Calculated properties

When CdZnSeTe in R3m is calculated with r²SCAN, the wavenumber of the lowest-lying optical phonon at the Brillouin zone centre (negative if imaginary) is 36.49 1/cm, the average lattice thermal conductivity at 300 K is 3.495 W/(m·K), the κL perpendicular to c at 300 K is 3.309 W/(m·K), the c-axis κ_lat at 300 K is 3.868 W/(m·K) and the average lattice thermal conductivity of the isotopically pure crystal at 300 K is 3.556 W/(m·K).

We ran HSE06 on BeZn3Te4 in P-43m ((111) plane strained biaxially by -0.75%) and found that its calculated electronic band gap is 2.72 eV.

We ran r²SCAN on Mg2HfO4 in C2/m and found that its Debye temperature from elastic wave velocities is 497.8 K.

We ran r²SCAN on BaCu2GeS3Se in P1 ((100) plane strained biaxially by +2%, remaining dimensions unchanged) (remark: without LO-TO splitting) and found that its maximum zone-center phonon frequency (no LO-TO splitting) is 373 1/cm.

When Cd5HgS5Se in P3m1 is calculated with PBEsol, the elastic stiffness coefficient c33 is 92.08 GPa, the elastic stiffness coefficient c44 is 14.26 GPa, the Poisson's ratio from the Hill-averaged bulk and shear moduli is 0.372, the polycrystalline longitudinal sound velocity is 3.855 km/s, the shear sound speed (polycrystalline) is 1.741 km/s and the Debye temperature from elastic wave velocities is 198.9 K.

We ran LDA on Pt2SiGe3 in Pm and found that its calculated electronic band gap is 0.00 eV.

When Cd3Mn2SeTe4 in I-4m2 is calculated with HSE06 (remark: not the ground state), the calculated electronic band gap is 1.48 eV.

When LuIr in P6_3/mmc is calculated with optB88-vdW, the Debye temperature from elastic wave velocities is 208.2 K. Measurements on LuIr (cubic, CsCl type, Pm-3m) find a Debye temperature of 254.7 K (calorimetric, relaxation calorimetry).

When CaAuAl4Ge2 in R-3m is calculated with PBEsol, the formation energy per atom is -0.43 eV atom⁻¹.

When Ta3Mn3Ir3Al2Tl in Imm2 is calculated with HSE06, the volume is 14.6 Å3/atom.

When Pd5SiP in P4/mmm (in the Ni5SiP lattice) is calculated with LDA, the DOS near EF (about ±0.2 eV) is 0.310 states/eV per atom.

When Ba2SrZnS4 in P2/m is calculated with GW (G0W0 from r2SCAN), the calculated electronic band gap is 2.88 eV.

When CsLiPdF6 in P312 is calculated with r2SCAN+D3(BJ)-ATM, the wavenumber of the lowest-lying optical phonon at the Brillouin zone centre (negative if imaginary) is 48.95 1/cm, the average high-frequency dielectric constant is 2.318, the directionally averaged long-wavelength refractive index is 1.523 and the optical anisotropy Δn (ne − no) is -0.021.

We ran r²SCAN on MgCdZnS3 in P3m1 ((0001) plane strained biaxially by -1.2%) and found that its calculated lowest direct bandgap is 2.262 eV.

When rhombohedral BTO ((11-20) plane strained biaxially by +1.6%, remaining dimensions unchanged) is calculated with PBEsol (remark: without LO-TO splitting), the maximum zone-center phonon frequency (no LO-TO splitting) is 535 1/cm. Experiment gives unstrained BaTiO3 (R3m) a highest zone-centre phonon of 522 cm⁻¹ (single crystal, Raman scattering).

When Y2Fe4Si3Ge in Amm2 ((001) plane strained biaxially by -2.4%) is calculated with PET-OMat-S (machine-learned potential), the volume is 14.9 Å3/atom.

We ran HSE06 on MgK2ZnF6 in Fm-3m and found that its calculated lowest direct bandgap is 8.183 eV.

We ran r2SCAN+D3(BJ)-ATM on YNbO4 in F-43m and found that its volume is 32.0 Å3/atom. Measurements on YNbO4 (C2/c) find a volume of 12.22 Å³/atom (diffraction).

When Ga2SbTe3Se in Cm is calculated with PBEsol, the formation energy per atom is -0.18 eV atom⁻¹.

When Mo4Pt3Rh in Cmm2 is calculated with r2SCAN+rVV10, the DOS near EF (about ±0.2 eV) is 0.515 states/eV per atom.

We ran OFR2 on Ta4VN5 in P-6m2 and found that its calculated electronic band gap is 0.00 eV.

We ran PBEsol on Sc2Se in P63mc (on the lattice of Sc2S) (remark: without LO-TO splitting) and found that its maximum zone-center phonon frequency (no LO-TO splitting) is 295 1/cm.

When HfNi4Au in F-43m is calculated with PBEsol, the volume is 12.7 Å3/atom.

When ordered Sn0.625Si0.375 in Amm2 is calculated with LDA, the formation energy per atom is 0.13 eV atom⁻¹.

We ran PBEsol on Sc3Ni2Zn in P4/mmm and found that its volume is 16.1 Å3/atom.

We ran MACE-MPA-0 (machine-learned potential) on Mg6In2O in P4/mmm and found that its volume is 19.5 Å3/atom.

We ran r²SCAN on MgCu2B2 in I4/mmm and found that its DOS near EF (about ±0.2 eV) is 0.323 states/eV per atom, its intraband plasma frequency ωp (isotropic average) is 5.264 eV, its basal-plane Drude plasma energy ħω_p is 5.068 eV, its bare c-axis plasma frequency ωp,c is 5.637 eV, its ρ0λ averaged over transport directions is 11.33 10⁻¹⁶ Ω m² and its product of resistivity and electron mean free path along the c direction is 10.38 10⁻¹⁶ Ω m².

We ran PET-MAD-S 1.6+D3(BJ) (machine-learned potential) on KHS in P21/m and found that its volume is 22.3 Å3/atom.

We ran PBE0 on AuNbF6 in Fm-3m and found that its calculated electronic band gap is 4.77 eV.

We ran PBEsol on Sc2Pd2PBiO2 in P4mm and found that its elastic stiffness coefficient c33 is 86.68 GPa, its elastic stiffness coefficient c44 is 0.79 GPa and its Poisson's ratio from the Hill-averaged bulk and shear moduli is 0.430.

We ran HSEsol on InGaSSe in R3m ((0001) plane strained biaxially by -2%) and found that its calculated electronic band gap is 1.83 eV.

When CaTiPt2Sn in I-4m2 is calculated with PBEsol+DMFT, the calculated electronic band gap is 0.00 eV.